DFT results

Calculations on Ti<sub>3</sub>Nb<sub>2</sub>C<sub>4</sub> (C2/m) with r²SCAN yield a crystallographic density D<sub>x</sub> of 5.98 g cm⁻³, a decomposition energy ΔE<sub>d</sub> (compound minus competing phases) of 5 meV atom⁻¹, an energy of cohesion of 7.22 eV atom⁻¹ and an electronic DOS g(E<sub>F</sub>) of 0.31 per eV per atom.

Calculations on the ZrTaTc<sub>2</sub> (211) surface (Fm-3m) with r²SCAN yield a WF of 3.81 eV.

Calculations on titanium(IV) carbonate (P2<sub>1</sub>/c) with r²SCAN yield an ion-clamped dielectric constant (r²SCAN) of 3.95.

Calculations on caesium thiocyanate (Pnma) with r²SCAN yield a crystallographic density D<sub>x</sub> of 2.97 g cm⁻³, a decomposition energy ΔE<sub>d</sub> (compound minus competing phases) of 7 meV atom⁻¹ and an energy of cohesion of 4.57 eV atom⁻¹. Experimentally, CsSCN (Pnma) has a density of 2.98 g/cm³ (orthorhombic).

With r²SCAN+U, we obtain for the manganese(II) metasilicate clinopyroxene (120) surface a γ<sub>surf</sub> of 1.02 J/m2.

With r²SCAN, we obtain for Y<sub>2</sub>Sc<sub>3</sub>Pd<sub>4</sub>Si<sub>6</sub> (Immm) an incompressibility of 121 GPa.

With r²SCAN+rVV10, we obtain for Tl2Se2S (P21/c) a V/N of 28.9 A^3/atom.

With r²SCAN+rVV10, we obtain for BaTm2Se4 (Pnma) a rigidity modulus of 33 GPa and an elastic modulus of 84 GPa.

With RPBE against the same mixture relaxed again, we obtain for defect pyrochlore PbTcO<sub>3</sub> (compare: mixture) an energy above the competing-phase mixture (RPBE) of 44 meV atom⁻¹.

Calculations on AgHg<sub>2</sub>BS<sub>4</sub> (I-42m) with TASK yield a calculated E<sub>g</sub>^dir − E<sub>g</sub> (TASK) of 0.43 eV.

With r²SCAN, we obtain for orthorhombic copper germanium selenide a crystallographic density D<sub>x</sub> of 5.59 g cm⁻³, a decomposition energy ΔE<sub>d</sub> (compound minus competing phases) of 12 meV atom⁻¹ and an electronic DOS g(E<sub>F</sub>) of 0.12 per eV per atom. Measurements on it find a density of 5.57 g/cm³.

Calculations on the (013) surface of Hf3Re (Immm) with r²SCAN yield a WF of 3.70 eV.

Calculations on the In4Pt4Dy(0001) surface (P6_3/mmc) (slab: large) with the study of adsorption in BEEF-vdW (on RPBE's structures) yield a BEEF-vdW error estimate for E<sub>ads</sub>(C) of 0.27 eV, a BEEF-vdW uncertainty in the adsorption energy of CH<sub>3</sub> of 0.16 eV and a BEEF-vdW ensemble uncertainty in the adsorption energy difference between C and CH<sub>3</sub> of 0.23 eV.

With r²SCAN, we obtain for Hf<sub>2</sub>SiC (P6<sub>3</sub>/mmc) (no spin) a crystallographic density D<sub>x</sub> of 10.67 g cm⁻³, an energy of cohesion of 7.10 eV atom⁻¹ and an electronic DOS g(E<sub>F</sub>) of 0.34 per eV per atom.

Calculations on the cubic antiperovskite Ni<sub>3</sub>ZnN (211) surface (no spin) with r²SCAN yield a γ<sub>surf</sub> of 1.89 J/m2.

Calculations on yttrium vanadate (I4<sub>1</sub>/amd) with HSE06 yield a high-frequency dielectric constant ε<sub>∞</sub> of 3.75, a frequency of the softest optical mode at the Brillouin-zone center of 105 cm^-1 and an ω<sub>max</sub>(Γ) with LO–TO splitting of 990 cm^-1.

Calculations on Cu<sub>2</sub>CdSiTeSe<sub>3</sub> (Cm) with r²SCAN yield a crystallographic density D<sub>x</sub> of 5.53 g cm⁻³, a decomposition energy ΔE<sub>d</sub> (compound minus competing phases) of 21 meV atom⁻¹ and an energy of cohesion of 3.32 eV atom⁻¹.

With r²SCAN+U, we obtain for ordered Hf<sub>0.5</sub>Ti<sub>0.5</sub>O<sub>2</sub> (P2/c) (no spin) a formation energy from the elements of -3.58 eV atom⁻¹. In experiments on HfTiO4 (orthorhombic alpha-PbO2 type, disordered, Pbcn), the formation enthalpy is -2034 kJ/mol (powder, 298 K, oxide-melt solution calorimetry with tabulated oxide enthalpies).

Calculations on BaGe<sub>3</sub>O<sub>4</sub> (P-62c) with r²SCAN yield a V/N of 17.0 A^3/atom.

With r²SCAN+rVV10, we obtain for Cs<sub>2</sub>Se<sub>2</sub> (Immm) a V/N of 47.0 A^3/atom.

Calculations on the NaPd<sub>3</sub>O<sub>4</sub> (211) surface (Pm-3n) with r²SCAN yield an E<sub>ads</sub>(H) from r2SCAN of -1.66 eV, a CO adsorption energy (r2SCAN) of -2.148 eV and a r2SCAN adsorption energy of H relative to that of CO of 0.48 eV.

Calculations on the (112) surface of Th3GeO8 (I-42m) with r²SCAN yield a γ<sub>surf</sub> of 1.16 J/m2.

With r²SCAN+rVV10, we obtain for the (10-12) surface of SrIn3 (P63/mmc) a γ<sub>surf</sub> of 0.73 J/m2.

Calculations on CaMg<sub>8</sub>Ni<sub>4</sub> (I4/mmm) with r²SCAN yield a total magnetic moment per atom of 0.00 Bohr magnetons per atom.